Computed values

Calculations on FeLa2MnO6 in P4/mmm with SevenNet-l3i5 (machine-learned potential) (remark: without LO-TO splitting) yield a highest Γ-point phonon frequency of 627 cm-1.
With DFT (PBE), we obtain for a two-dimensional structure of Ga2Sb4Se6Te3 (biaxial strain ε_∥ = +1%) a strain energy E_s of 0.561 meV per atom and a mean in-plane 2D stress (positive = tensile) of 0.407 N/m.
Calculations on Rh5B4 in P63/mmc (at 15 GPa) with DFT (r2SCAN) yield a DOS near E_F (about ±0.4 eV) of 0.294 states/eV per atom.
Calculations on Al2GaSb3 in P3m1 (uniaxial [0001] strain of -2.4%) with HSE06@PBE yield a computed lowest direct bandgap of 0.726 eV.
Calculations on a two-dimensional structure of NbReS4 (biaxial strain ε_∥ = +1.2%) with DFT (PBEsol) yield an ionization energy of 5.7 eV.
With PBE+U, we obtain for Mg9Gd2Os4Zn8 in I-42m a lattice parameter a of 9.577 Å and a c lattice constant of 10.06 Å.
With DFT (PBE), we obtain for YSc2N3 in P-3m1 (+1.6% uniaxial strain along [1-100]) an average volume per atom of 13 A^3/atom.
Experimentally, unstrained SrTiO3 (cubic perovskite, Pm-3m) has a smallest direct gap of 3.77 eV (single crystal, 300 K, spectroscopic ellipsometry). With DFT (PBEsol), we obtain for cubic strontium titanate (+2% (001) biaxial strain) a computed lowest direct bandgap of 2.109 eV.
Experimentally, BaO (phase not stated) has an electron mass of 0.59 m_e (600 K, Hall mobility). With DFT-LDA, we obtain for BaO (barium oxide) in P4/nmm an effective mass of electrons of 0.71 mₑ.
Calculations on Li2CoOF3 in C2/m with DFT (r2SCAN) yield a magnetic moment per atom of 0.0 Bohr magnetons per atom.
Calculations on C4NbTa4W3 in Pm with DFT (r2SCAN) yield a ρ of 14.72 g/cm^3, a mean NN distance of 2.151 Å, a lattice parameter a of 4.817 Å, a b of 3.096 Å, a c lattice constant of 10.71 Å and an interaxial angle β in the conventional cell of 90.06 degrees.
As measured, unstrained CaCuO2 (P4/mmm) has a band gap of 1.5 eV. Calculations on infinite-layer CaCuO2 (+1.2% (001) biaxial strain) with DFT-LDA yield a computed band gap of 0.0 eV.
With PET-MAD-S 1.6 (machine-learned potential), we obtain for Y3Pd4 in R-3 (+4.5% uniaxial strain along [0001]) an average volume per atom of 21 A^3/atom.
Calculations on a sheet of RuFeCSe with DFT (PBEsol) yield a magnetic moment per atom of 0.3 Bohr magnetons per atom.
With DFT (PBE), we obtain for In2TiMoO6 in P4/mmm (on the lattice of Li2TiMoO6) (remark: doubtful) a DOS near E_F (about ±0.2 eV) of 0.452 states/eV per atom.
With DFT (PBEsol), we obtain for Hg5Se4Te in I-4m2 (uniaxial [100] strain of +1%) a c lattice constant of 30.65 Å, a ρ of 7.961 g/cm^3, a mean NN distance of 2.684 Å, a shortest Se–neighbor distance in the first coordination shell of 2.669 Å, a longest Se bond length in the first coordination shell of 2.679 Å and an average transverse strain of -0.371 %.
Calculations on BiCaCrSe6Sr in F-43m with DFT (PBE) yield a magnetic moment per atom of 0.3 Bohr magnetons per atom.
Calculations on SiGa in F-43m with DFT (PBEsol) yield an average volume per atom of 22 A^3/atom.
Calculations on Y3ScP4 in Pm-3m with DFT (r2SCAN) yield a formation enthalpy of -1.8 eV per atom.
With vdW-DF-cx, we obtain for N5NbTi2Zr2 in Immm (+1.5% (100) biaxial strain) an average volume per atom of 11 A^3/atom.
With DFT (r2SCAN), we obtain for AsPRb2V in Immm a DOS(E_F) of 0.408 states/eV per atom, a spin polarisation near the Fermi level of 17.75 % and a maximum spin magnetic moment on a single atom of 1.986 μ_B.
Calculations on Ge9Si in I-4m2 (applied [001]–[100] shear of +3.6%) with PET-MAD-S 1.6 (machine-learned potential) yield a strain energy E_s of 4.223 meV per atom and a τ_shear of 1.685 GPa.
Calculations on AlGaInN3 in Imm2 with MACE-MPA-0 (machine-learned potential) yield an average volume per atom of 10 A^3/atom.
Calculations on AsCs2SeY in P-6m2 (+2% biaxial (0001) strain at constant perpendicular cell length) with PBE0 (remark: doubtful: the step to a band edge, which was taken from another method's bands, may not hold here) yield a computed band gap of 1.1 eV.
Calculations on AlIn3O6 in R3 with DFT (PBE) yield a computed band gap of 1.6 eV.
Calculations on AsGaInP in R3m with DFT (PBE) yield a K_0 of 59 GPa.
With DFT (PBE), we obtain for CSi2 in P-3m1 a DOS near E_F (about ±0.2 eV) of 0.207 states/eV per atom.
In experiments on S (orthorhombic S8, Fddd), the highest zone-centre phonon is 470 cm⁻¹ (powder, Raman). Calculations on S (sulfur) in P3_121 with DFT (PBE) (remark: doubtful: it relaxed to a cell whose proportions differ from the given one's by over 8%; without LO-TO splitting) yield a highest Γ-point phonon frequency of 484 cm-1.
With HSE06@PBE, we obtain for In4S5Se in C2 (uniaxial [100] strain of -0.5%) (remark: doubtful: the step to a band edge, which was taken from another method's bands, may not hold here) a computed lowest direct bandgap of 1.432 eV.
With hybrid DFT (HSE06), we obtain for AuInSeTe in P3m1 (at 6 GPa) a computed band gap of 0.0 eV.
With PBE+D3, we obtain for BaGaGeH in P3m1 (+3% (11-20) biaxial strain) a strain energy E_s of 10.78 meV per atom and an average in-plane normal stress (+ tensile, − compressive) of 2.492 GPa.
Calculations on GeO8Si2Sn in P3 (+0.8% (0001) biaxial strain) with DFT (r2SCAN) yield a harmonic mean of the directional hole effective masses of 2.594 mₑ, a strain energy E_s of 0.137 meV per atom and an average in-plane normal stress (+ tensile, − compressive) of 0.472 GPa.